PET-OMAD-S (machine-learned potential) gives SrCa₄S₅ (R3̄m, #166) an elastic constant C44 of 45.87 GPa, a ν_H of 0.233, a longitudinal wave speed c_L in a polycrystal of 6.119 km s⁻¹, an isotropic aggregate V_S of 3.609 km s⁻¹ and a Θ_D (elastic) of 417.7 K. SevenNet-0 (machine-learned potential) predicts that Ba₄SrO₅ (I4/mmm, #139) has an elastic constant C44 of 31.75 GPa. MACE-MPA-0 (machine-learned potential) gives Sc₂YN₃ (P3̄m1, #164) an elastic constant C44 of 145.4 GPa, a ν_H of 0.190, a longitudinal wave speed c_L in a polycrystal of 8.871 km s⁻¹, an isotropic aggregate V_S of 5.485 km s⁻¹ and a Θ_D (elastic) of 773.5 K. GFN1-xTB (tight binding) gives CuPt-ordered Ga₂PAs (R3m, #160) (in the unit cell of Al₂PAs) an elastic constant C44 of 33.63 GPa, a ν_H of 0.319, a longitudinal wave speed c_L in a polycrystal of 5.481 km s⁻¹, an isotropic aggregate V_S of 2.825 km s⁻¹ and a Θ_D (elastic) of 338.9 K. PET-MAD-S 1.6 (machine-learned potential) predicts that Hg₅S₃Se₂ (R3m, #160) has an elastic constant C44 of 10.87 GPa. DFT (LDA) gives RhAl3 (Pm-3m) an elastic constant C44 of 53.33 GPa, a ν_H of 0.345, a longitudinal wave speed c_L in a polycrystal of 6.421 km s⁻¹, an isotropic aggregate V_S of 3.122 km s⁻¹ and a Θ_D (elastic) of 434.1 K. DFT-PBEsol predicts that RbPb₂AsBr₂ (P6̄m2, #187) has an elastic constant C44 of 19.15 GPa, a ν_H of 0.307, a longitudinal wave speed c_L in a polycrystal of 2.772 km s⁻¹, an isotropic aggregate V_S of 1.463 km s⁻¹ and a Θ_D (elastic) of 152.7 K. PET-OMAD-S (machine-learned potential) predicts that Ta5Nb3C8 (R3m) has an elastic constant C44 of 192.5 GPa, a ν_H of 0.285, a longitudinal wave speed c_L in a polycrystal of 6.354 km s⁻¹, an isotropic aggregate V_S of 3.483 km s⁻¹ and a Θ_D (elastic) of 520.2 K. PET-MAD-S 1.6 (machine-learned potential) predicts that Lu₆ZnInC₂ (P4/mmm, #123) has an elastic constant C44 of 63.95 GPa. PET-OMat-S (machine-learned potential) predicts that Zn5STe4 (R3m) has an elastic constant C44 of 19.01 GPa. DFT-PBE predicts that B2 YZn (Pm-3m) has an elastic constant C44 of 43.56 GPa, a direction-averaged Drude plasma frequency of 4.151 eV, a ⟨ρλ⟩ (orientational average) of 10.70 10⁻¹⁶ Ω m², a ν_H of 0.269, a longitudinal wave speed c_L in a polycrystal of 4.333 km s⁻¹ and an isotropic aggregate V_S of 2.436 km s⁻¹. As measured, YZn (Pm-3m) has a C44 of 47.3 GPa (single crystal, single-crystal measurement). PET-OMat-S (machine-learned potential) predicts that NbSiP (P4/nmm, #129) (in the unit cell of NbSiAs) has an elastic constant C44 of 75.26 GPa, a ν_H of 0.205, a longitudinal wave speed c_L in a polycrystal of 6.966 km s⁻¹, an isotropic aggregate V_S of 4.242 km s⁻¹ and a Θ_D (elastic) of 548.7 K. PET-MAD-S 1.6 (machine-learned potential) predicts that anatase HfO₂ (I4₁/amd, #141) has an elastic constant C44 of 15.27 GPa. PET-OMAD-S (machine-learned potential) predicts that 2H-SiC (P6₃mc, #186) (wurtzite-type initial configuration) has an elastic constant C44 of 155.6 GPa and a ΔE (vs. P63mc phase) of 3.81 meV atom⁻¹. MACE-MPA-0 (machine-learned potential) predicts that VMoSe₂ (P3̄m1, #164) has an elastic constant C44 of 131.6 GPa and a ν_H of 0.270. BLYP+D3(BJ) predicts that α-Mg₃Bi₂ has an elastic constant C44 of 20.66 GPa, a ν_H of 0.298, a longitudinal wave speed c_L in a polycrystal of 3.397 km s⁻¹, an isotropic aggregate V_S of 1.822 km s⁻¹ and a Θ_D (elastic) of 202.3 K. When it is measured, the longitudinal speed of sound is 3.12 km/s (polycrystal, resonant ultrasound spectroscopy), the transverse speed of sound is 1.522 km/s (polycrystal, resonant ultrasound spectroscopy) and the Debye temperature is 175 K (single crystal, calorimetric, T^3 term of low-temperature heat capacity).